Simulation summary

[rVV10] AlInAs2 [P-3m1], under 1 GPa: a = 4.002 Å, unit-cell edge length c = 14.85 Å, crystal density = 4.702 g/cm^3, mean nearest-neighbour distance = 2.609 Å, shortest Al nearest-neighbour distance = 2.424 Å, longest center-to-vertex distance in the Al coordination polyhedron = 2.424 Å
[PBE] GeSi5N8 [R-3m], +1.6% (0001) biaxial strain: a = 5.650 Å, unit-cell edge length c = 13.64 Å, crystal density = 4.295 g/cm^3, mean nearest-neighbour distance = 1.847 Å, shortest Ge nearest-neighbour distance = 1.981 Å, longest center-to-vertex distance in the Ge coordination polyhedron = 1.981 Å
[PBEsol] titanium aluminium carbide 312 (Ti3AlC2) [P63/mmc]: a = 3.051 Å, unit-cell edge length c = 18.50 Å, crystal density = 4.334 g/cm^3, mean nearest-neighbour distance = 2.216 Å, shortest Al nearest-neighbour distance = 2.879 Å, longest center-to-vertex distance in the Al coordination polyhedron = 3.051 Å; vs experiment: a = 3.075, c = 18.578 Å (312 MAX phase), density 4.2 g/cm³ (312 MAX phase)
[PBEsol] HfZr2TiO8 [Pm], -1.5% (100) biaxial strain: a = 5.360 Å, b-axis lattice constant = 3.357 Å, unit-cell edge length c = 7.465 Å, crystal density = 6.824 g/cm^3, mean nearest-neighbour distance = 2.010 Å, shortest Ti nearest-neighbour distance = 1.925 Å
[PBEsol] MnFe3B4 [Pm], +2% biaxial strain in the (001) plane: a = 4.084 Å, b-axis lattice constant = 3.011 Å, unit-cell edge length c = 5.228 Å, crystal density = 6.863 g/cm^3, mean nearest-neighbour distance = 1.971 Å, shortest Fe nearest-neighbour distance = 2.113 Å
[PBEsol] Ir2Ni2SiGe3 [Pm], under 12 GPa: a = 5.392 Å, b-axis lattice constant = 3.321 Å, unit-cell edge length c = 5.885 Å, crystal density = 11.78 g/cm^3, mean nearest-neighbour distance = 2.337 Å, shortest Ge nearest-neighbour distance = 2.326 Å
[PBE] indium sesquioxide (In2O3) [Pbcn], -1% (100) biaxial strain: a = 8.176 Å, b-axis lattice constant = 5.537 Å, unit-cell edge length c = 5.628 Å, crystal density = 7.237 g/cm^3, mean nearest-neighbour distance = 2.158 Å, shortest In nearest-neighbour distance = 2.152 Å; vs experiment: In2O3 (Pbcn): a = 7.929, b = 5.482, c = 5.59 Å (powder, on the paper's own axes); unstrained In2O3 (bcc, Ia-3): density 7.18 g/cm³
[r2SCAN] B20 iron monosilicide: a = 4.405 Å, crystal density = 6.524 g/cm^3, mean nearest-neighbour distance = 2.257 Å; vs experiment: a = 4.483 Å, density 6.1 g/cm³ (cubic, 298 K)